DFT results

Within HISS, monoclinic Ag2CO3 (+2.25% shear deformation between [001] and [010]) is found to have a min. optical phonon freq. at Γ (imag. as negative) of 19.88 1/cm.
Within LAK, tetragonal AlPd2TiSr (I-4m2, no. 119) (at the lattice parameters of SrScPd2Al) is found to have an electronic density of states near the Fermi level (within about 0.2 eV) of 1.183 states/eV per atom.
Within r2SCAN+rVV10, orthorhombic NiPt2Sc (Cmmm, no. 65) is found to have an electronic density of states near the Fermi level (within about 0.4 eV) of 0.504 states/eV per atom, an electron spin polarization in an energy window around EF of -51.66 % and a maximum atom-resolved spin moment of 0.576 μ_B.
Within PBEsol, tetragonal CuSr2Ba (P4mm, no. 99) is found to have a min. optical phonon freq. at Γ (imag. as negative) of 46.99 1/cm, a phonon-limited basal-plane resistivity at 300 K of 45.05 μΩ cm, a phonon-limited resistivity along the c axis at 300 K of 51.91 μΩ cm, an e-ph coupling constant of 0.313 and an electronic mean free path at T = 300 K of 5.563 nm.
Mn2AlSi (Immm) was studied in HSE06 (remark: doubtful: it relaxed to a cell whose proportions differ from the given one's by over 8%), where its electronic density of states near the Fermi level (within about 0.4 eV) equals 0.454 states/eV per atom, its electron spin polarization in an energy window around EF equals -35.86 % and its maximum atom-resolved spin moment equals 3.909 μ_B.
Within DSH, O1-NiO2 is found to have a theoretical direct band gap of 3.460 eV.
tetragonal AgYO (P4/nmm, no. 129) was studied in HSE06, where its elastic tensor component C33 equals 104.2 GPa, its elastic tensor component C44 equals 13.49 GPa, its polycrystalline Poisson's ratio ν (Hill average) equals 0.320, its polycrystalline longitudinal sound velocity equals 4.175 km/s, its transverse elastic wave velocity in the polycrystal equals 2.150 km/s and its elastic-constant Debye temperature TD equals 270.2 K.
rhombohedral ZnSrO2 (R-3m, no. 166) was studied in r2SCAN+D3(BJ), where its atomic volume equals 18.5 Å3/atom. Experimentally, ZnSrO2 (Pnma) has a volume of 13.90 Å³/atom (diffraction).
Within HLE16, SnO (Pmn21) is found to have a theoretical direct band gap of 2.874 eV. As measured, SnO (P4/nmm) has a smallest direct gap of 2.27 eV.
Within PBEsol, ScRhZn3Cd (R3m) is found to have an electron effective mass of 1.18 m_0.
monoclinic Ti2ZrHfSi4 (Pm, no. 6) was studied in PBEsol, where its atomic volume equals 15.8 Å3/atom.
Within MS-B86bl, hexagonal GaP (+1.5% (11-20) biaxial strain, out-of-plane dimension fixed) is found to have a theoretical band gap of 1.59 eV. When GaP (P63mc) is measured, the band gap is 2.19 eV (nanostructure, film, 10 K, photoluminescence excitation).
Within r2SCAN+D3(BJ), tetragonal O (P42/mnm, no. 136) (remark: doubtful) is found to have an atomic volume of 18.0 Å3/atom.
Au3CuAg2 (C2/m) was studied in HSE06 (remark: without LO-TO splitting), where its highest-frequency Γ mode without LO–TO splitting equals 161 1/cm.
Within WC, cubic CuAu3 (Pm-3m, no. 221) (+3.6% shear deformation between [110] and [001]) is found to have a theoretical band gap of 0.00 eV. In the lab, unstrained CuAu3 (ordered L1_2, Pm-3m) shows a band gap of 0 eV (metallic, no gap).
Within HSE06, rhombohedral Ga3B2NSb4 (R3m, no. 160) is found to have an electronic density of states near the Fermi level (within about 0.2 eV) of 0.104 states/eV per atom.
Within HSE06, rhombohedral SnPb4Se2Te3 (R3m, no. 160) is found to have a theoretical direct band gap of 0.726 eV and a reciprocal of the direction-averaged inverse hole effective mass of 0.150 m_0.
trigonal In2Zr4CO (P-3m1, no. 164) was studied in r²SCAN, where its density equals 7.231 g/cm3, its mean nearest-neighbour distance equals 2.498 Å, its unit-cell parameter a equals 3.323 Å, its lattice parameter c equals 14.95 Å and its mean Zr-site bond distance (CN = 3) equals 2.298 Å.
orthorhombic TaYN2O (Ima2, no. 46) was studied in r²SCAN, where its electron effective mass equals 0.54 m_0.
Within DD-RSH-CAM, hexagonal Mg2NCl (P63/mmc, no. 194) is found to have a theoretical direct band gap of 4.328 eV.
Within SevenNet-0 (machine-learned potential), L12 TiNi3 (Pm-3m) is found to have a shear modulus (VRH average) of 59.23 GPa, a Hill Young's modulus EH of 161.9 GPa, an elastic tensor component C11 of 263.6 GPa, an elastic tensor component C12 of 171.4 GPa, an elastic tensor component C44 of 70.04 GPa and a polycrystalline Poisson's ratio ν (Hill average) of 0.366.
triclinic AlInBeTeSe3 (P1, no. 1) was studied in PBEsol (remark: doubtful), where its static relative permittivity equals 10.7.
Within PBEsol, Cu2CdTiSTe3 (Cm) is found to have an elastic-constant Debye temperature TD of 170.7 K.
tetragonal GaAlIn2Se4 (I-42m, no. 121) was studied in PET-MAD-S 1.6 (machine-learned potential) (remark: without LO-TO splitting), where its highest-frequency Γ mode without LO–TO splitting equals 380 1/cm.
Within PBEsol, tetragonal GaAgPtPd (I4/mmm, no. 139) is found to have a bulk modulus B0 of 174 GPa.
trigonal VW3Hf2C6 (P3m1, no. 156) was studied in PBEsol, where its electronic density of states near the Fermi level (within about 0.4 eV) equals 0.401 states/eV per atom.
Within HSE06, monoclinic Pt5Ta (C2/m, no. 12) (biaxial ε∥ = -3%, (001) plane) is found to have a theoretical band gap of 0.00 eV.
Within HSE06, tetragonal PdRh3Y4 (P4/mmm, no. 123) is found to have an electronic density of states near the Fermi level (within about 0.2 eV) of 0.392 states/eV per atom, a shear modulus (VRH average) of 42.14 GPa, a Hill Young's modulus EH of 112.1 GPa, an elastic tensor component C11 of 160.4 GPa, an elastic tensor component C12 of 91.79 GPa and an elastic tensor component C13 of 75.51 GPa.
LaNi3Cu2 (P6/mmm) (+2.4% biaxial strain in the (0001) plane) was studied in r²SCAN (remark: without LO-TO splitting), where its highest-frequency Γ mode without LO–TO splitting equals 290 1/cm.
Within r²SCAN, cubic LiCsSeO4 (F-43m, no. 216) is found to have a static relative permittivity of 6.2.
Within r2SCAN50, tetragonal Pb2MgS2Se (I4/mmm, no. 139) (under 8 GPa) is found to have a theoretical band gap of 3.24 eV.
Within r2SCAN+SOC, monoclinic Sn2BaTl2Te4 (C2/m, no. 12) is found to have a reciprocal of the direction-averaged inverse hole effective mass of 0.207 m_0.